DFT results

We ran r2SCAN on HfV3Al12 [P42/mnm] and found that its volumetric mass density is 4.50 g cm⁻³, its energy relative to competing phases is 24 meV per atom, its cohesive energy per atom is 4.31 eV atom⁻¹ and its DOS at E_F is 0.24 per eV per atom. We ran r2SCAN on YGaMoO6 [P2_1, no. 4] and found that its formation enthalpy is -2.61 eV atom⁻¹. We ran r2SCAN on CdCr2S3 [Cc] and found that its magnetic moment per atom is 1.33 μ_B/atom. We ran r2SCAN on GaAl2BN4 [P2_1, no. 4] and found that its formation enthalpy is -1.19 eV atom⁻¹. We ran r²SCAN+rVV10 on Sn3MoO6 [P2_1/c, no. 14] and found that its volumetric mass density is 6.25 g cm⁻³, its energy relative to competing phases is 24 meV per atom, its cohesive energy per atom is 5.14 eV atom⁻¹ and its DOS at E_F is 0.06 per eV per atom. We ran the RPA on the volume (on r²SCAN's orbitals) on Ag2TaSbO6 [Imma] and found that its volume in the random-phase approximation is 13.85 A^3/atom. When LuYMn4 [F-43m, no. 216] is calculated with r2SCAN, the V/N is 19.6 A^3/atom. We ran r²SCAN+rVV10 on LaYNiS5 [Cc, no. 9] and found that its V/N is 21.5 A^3/atom. When the (101) surface of MnCr2VTe4 [P-1] is calculated with r2SCAN, the E_surf is 0.37 J m⁻². We ran r²SCAN+rVV10 on ordered AlSb0.8P0.2 [Cc, no. 9] and found that its calculated E_gap is 1.48 eV. We ran r²SCAN+U+rVV10 on CoSbF6 [P-1, no. 2] and found that its volumetric mass density is 4.64 g cm⁻³ and its energy relative to competing phases is 130 meV per atom. When Er2Mn3Al [R-3m] is calculated with r2SCAN, the formation enthalpy is -0.26 eV atom⁻¹. We ran r2SCAN on ScIn3O6 [P-1, no. 2] and found that its volumetric mass density is 6.67 g cm⁻³, its energy relative to competing phases is 54 meV per atom and its cohesive energy per atom is 5.13 eV atom⁻¹. When Ti5Si3C [P6_3/mcm, no. 193] is calculated with r2SCAN, the formation enthalpy is -0.87 eV atom⁻¹. When NiIn4C2 [P-3, no. 147] is calculated with r2SCAN, the formation enthalpy is -0.06 eV atom⁻¹. When BaW2O7 [P2_1/c, no. 14] is calculated with r2SCAN, the V/N is 14.3 A^3/atom. When Fe7Al (10-11) [R-3m, no. 166] is calculated with r2SCAN, the E_vac − E_F is 3.74 eV. We ran r2SCAN on BaCoN [Pnma, no. 62] and found that its V/N is 20.8 A^3/atom. We ran r2SCAN on Sc2B [R-3m, no. 166] and found that its magnetic moment per atom is 0.00 μ_B/atom. When MgFeGa [I4/mmm, no. 139] is calculated with r2SCAN, the calculated E_gap is 0.00 eV. We ran r²SCAN+U on CuFe2O2F4 [P4_2/mnm, no. 136] and found that its volumetric mass density is 4.78 g cm⁻³ and its energy relative to competing phases is 55 meV per atom. When RhNb2O7 [P1, no. 1] is calculated with r²SCAN+rVV10, the volumetric mass density is 5.81 g cm⁻³, the energy relative to competing phases is 87 meV per atom and the cohesive energy per atom is 6.20 eV atom⁻¹. We ran r2SCAN on MgMn2B4 [Immm, no. 71] and found that its formation enthalpy is -0.28 eV atom⁻¹. When orthorhombic YFeO3 is calculated with HSE06, the formation enthalpy is -2.76 eV atom⁻¹. When Ti7Ge [Fm-3m, no. 225] is calculated with r2SCAN, the formation enthalpy is -0.13 eV atom⁻¹. When beta-AuSe is calculated with optB86b-vdW, the V/N is 23.1 A^3/atom. When it is measured, the volume is 23.02 Å³/atom (diffraction). We ran HSE06 fit to orders, Monte Carlo on Cr(OH)Cl2 [Fddd, no. 70] (transition: Néel) and found that its Néel point from a fit to magnetic orders with the HSE06 hybrid functional is 30 K. When In2AlN2 [Cmc2_1, no. 36] is calculated with r2SCAN, the volumetric mass density is 6.11 g cm⁻³, the energy relative to competing phases is 47 meV per atom, the cohesive energy per atom is 4.24 eV atom⁻¹ and the DOS at E_F is 0.08 per eV per atom. We ran r2SCAN on Mo4CP2 [Pbam] and found that its volumetric mass density is 7.96 g cm⁻³, its energy relative to competing phases is 98 meV per atom, its cohesive energy per atom is 5.64 eV atom⁻¹ and its DOS at E_F is 0.63 per eV per atom. We ran PBEsol+DMFT at 600 K with a fixed double counting, paramagnetic on Ti2Mo2C3 [C2/m] and found that its energy gap from paramagnetic DMFT is 0.0 eV, its DMFT mass enhancement is 1.10, its DMFT-calculated electronic heat capacity coefficient per f.u. is 6.6 mJ/(mol K²), its largest unscreened (instantaneous) local moment along one axis within DMFT is 1.74 Bohr magnetons and its largest long-lived local moment along one axis in paramagnetic DMFT is 0.10 Bohr magnetons. When CoSbO2(PO4) [P2/c, no. 13] is calculated with r²SCAN+U+rVV10, the maximum local magnetic moment is 2.61 Bohr magnetons, the magnetization is 0.00 T and the FM stabilisation energy against the most favourable competing order is -3 meV per magnetic atom. We ran r²SCAN+rVV10 on MgPd5P4 [I4/mcm] and found that its V/N is 15.4 A^3/atom.